DFT results

PBEsol predicts that the neutral V_Y defect in trigonal YAl2Ge2 (space group P-3m1) (simulation box of 30 atoms) has a density of states within about 0.4 eV of the Fermi energy of 0.250 states/eV per atom.

r2SCAN gives the (010) surface of TaNb2CN2 (space group Imm2) (6.6 Å film) a workfunction of 3.0 eV.

r2SCAN gives a freestanding sheet of ordered InSbTe0.5Se2.5 (remark: doubtful) a CBM depth below vacuum of 5.1 eV.

PBE gives the (10-10) surface of trigonal AuAgSn2 (space group P-3m1) (7.4 Å thick) a workfunction of 4.2 eV.

MACE-MPA-0 (machine-learned potential) gives monoclinic ZrHf2C2N (space group C2) an energy of mixing ΔE_mix (reference states: ZrHf2N3 and ZrHf2C3, both in space group Immm) of -65.53 meV per atom.

RPBE gives the (10-10) surface of 2H-SiC (space group P63mc) (5.3 Å film, hydrogen-capped) (remark: doubtful: it includes the strain energy of another functional's geometry) a surface energy referenced to the bulk and molecular H2 of -0.027 J m-2.

PBE gives the (110) surface of tetragonal Ta2NbC2Si (space group I4mm) (4.4 Å thick) a workfunction of 4.3 eV.

rev-vdW-DF2 predicts that a sheet of 2H-WS2 (space group P63/mmc) (3 layers) has a VBM depth below vacuum of 5.4 eV. Experiment gives WS2 (R3m) an ionisation energy of 5.74 eV (film, 1 layer).